{"formula": "ZrAl2O5", "sg": "Cmcm, no. 63", "case": "(001) plane strained biaxially by +1%, remaining dimensions unchanged", "xc": "MACE-MPA-0 (machine-learned potential)", "energy relative to the unstrained cell [meV/atom]": 2.880, "mean in-plane stress, positive in tension [GPa]": 3.909}
{"formula": "half-Heusler LiCaP", "sg": "F-43m", "xc": "PET-OMAD-S (machine-learned potential)", "remark": "without LO-TO splitting", "highest zone-center phonon [cm⁻¹]": 283}
{"formula": "In2PtIrMg4", "sg": "P-6m2, no. 187", "xc": "GGA-PBEsol", "lowest optical phonon at the zone centre (negative if imaginary) [cm⁻¹]": 53.55}
{"formula": "ZrCu2In", "sg": "Fm-3m", "case": "at 6 GPa", "xc": "LDA", "volume [Å³ per atom]": 14.8, "expt.": "ZrCu2In (Fm-3m) at ambient pressure: volume = 16.15 Å³/atom (diffraction)"}
{"formula": "FePdCu2", "sg": "P4mm", "case": "+2% uniaxial strain along [100]", "xc": "HSE", "remark": "doubtful: the run may have ended in a false, metastable or unconverged electronic or spin state", "lowest optical phonon at the zone centre (negative if imaginary) [cm⁻¹]": 106.1}
{"formula": "L10 CdPd", "xc": "TM", "density of states within about 0.2 eV of the Fermi level [states/eV per atom]": 0.247, "mean Fermi velocity [10⁵ m/s]": 10.97}
{"formula": "ZrHfPb2O6", "sg": "P1, no. 1", "case": "under 6 GPa", "xc": "HSE", "calculated band gap [eV]": 3.58}
{"formula": "CdZnBe2Te4", "sg": "Pc, no. 7", "xc": "r²SCAN", "formation energy [eV per atom]": -0.49}